Calculated properties

With DFT-PBEsol, we obtain for monoclinic CdAl3La4 (#12) a Debye temperature (elastic) of 257.3 K. Calculations on MgFeO2 (P4/mmm) with MACE-MPA-0 (machine-learned potential) yield a Debye temperature (elastic) of 505.4 K. Calculations on monoclinic Al2InP2Sb (#8) with PET-OMAD-S (machine-learned potential) yield a Debye temperature (elastic) of 324.0 K. With DFT (r2SCAN), we obtain for orthorhombic Sn2La2ZnMg (#71) a Debye temperature (elastic) of 259.2 K. With SG4, we obtain for SrLa2SnO6 (R-3) a Debye temperature (elastic) of 369.0 K. With DFT (r2SCAN), we obtain for tetragonal Ga2CuV (#123) a Debye temperature (elastic) of 451.9 K. Calculations on orthorhombic Zr2N2Te (#71) with PET-OMAD-S (machine-learned potential) yield a Debye temperature (elastic) of 355.9 K. With DFT (r2SCAN), we obtain for monoclinic TiPbO3 (#11) a Debye temperature (elastic) of 306.3 K. As measured, TiPbO3 (P4mm) has a Debye temperature of 337 K (polycrystal, calorimetric, specific heat). Calculations on orthorhombic NiCu (#51) with DFT (r2SCAN) yield a Debye temperature (elastic) of 409.9 K. Calculations on chalcopyrite AlAgS2 with PET-OMAD-S (machine-learned potential) yield a Debye temperature (elastic) of 262.2 K. With DFT (r2SCAN), we obtain for CaSnS3 (Cmcm) a Debye temperature (elastic) of 355.1 K. With EAM (force field), we obtain for TaW7 (Cmmm) a Debye temperature (elastic) of 363.0 K. With DFT-PBEsol, we obtain for rhombohedral AsNi2GaO6 (#146) a Debye temperature (elastic) of 579.2 K. Calculations on orthorhombic NiHf3O (#63) with DFT (r2SCAN) yield a Debye temperature (elastic) of 345.0 K. Calculations on hexagonal NaKRbSb (#187) with PET-MAD-S 1.6+D3(BJ) (machine-learned potential) yield a Debye temperature (elastic) of 179.2 K. With HISS, we obtain for CaNiSi2 (Cmcm) a Debye temperature (elastic) of 518.0 K. Calculations on monoclinic Sn3AlAg2Ca2 (#8) (under 0.5 GPa) with DFT-PBEsol yield a Debye temperature (elastic) of 223.0 K. With DFT-PBEsol, we obtain for tetragonal AlCd2CuTe4 (#121) a Debye temperature (elastic) of 193.4 K. With DFT-PBEsol, we obtain for orthorhombic GaAg4Y (#65) a Debye temperature (elastic) of 264.6 K. With DFT-PBEsol, we obtain for monoclinic VMgS2 (#12) a Debye temperature (elastic) of 507.5 K. Calculations on orthorhombic Ni3Mo (#47) with PET-OMat-S (machine-learned potential) yield a Debye temperature (elastic) of 458.9 K. Calculations on monoclinic LiKCsSb (#11) with DFT (r2SCAN) yield a Debye temperature (elastic) of 145.3 K. With DFT (r2SCAN), we obtain for orthorhombic ZnHgSeTe (#25) a Debye temperature (elastic) of 180.2 K. Calculations on orthorhombic HgZnCd2Te4 (#25) with MACE-MPA-0 (machine-learned potential) yield a Debye temperature (elastic) of 157.5 K. With DFT (r2SCAN), we obtain for monoclinic Ag8ZrHf (#12) a Debye temperature (elastic) of 219.4 K. Calculations on orthorhombic Rh2NbZr2 (#71) with hybrid DFT (HSE06) yield a Debye temperature (elastic) of 280.8 K. With DFT (r2SCAN), we obtain for tetragonal Sc2Sr3O5Te (#123) a Debye temperature (elastic) of 406.5 K. With DFT-PBEsol, we obtain for Ir3Pd (Pmmn) (on the lattice of Co3Pd) a Debye temperature (elastic) of 483.5 K. With DFT-PBEsol, we obtain for Heusler GaMnCo2 (#225) a Debye temperature (elastic) of 483.4 K. Experimentally, it has a Debye temperature of 360 K (L21 full Heusler, single crystal, calorimetric, specific heat). Calculations on GeS2 (P3121) with DFT-PBEsol yield a Debye temperature (elastic) of 204.8 K. Experiment gives GeS2 (amorphous) a Debye temperature of 170 K (low-temperature limit). Calculations on rhombohedral Cd3BeS2Se2 (#160) with DFT-PBEsol yield a Debye temperature (elastic) of 226.0 K. Calculations on monoclinic ZrPbO3 (#11) with DFT-PBEsol yield a Debye temperature (elastic) of 328.2 K.